Calculated properties

At the PBEsol level, the (100) face of orthorhombic Cd3SSeTe (Imm2) (8.9 Å thick film) shows a calculated Eg^dir of 1.101 eV.
In the lab, bulk InTe (I4/mcm) shows a band gap of 0.22 eV (polycrystal, optical absorption). According to PBEsol, the (110) face of monoclinic InTe (C2/m) (12.4 Å thick film) has a calculated Eg^dir of 0.621 eV.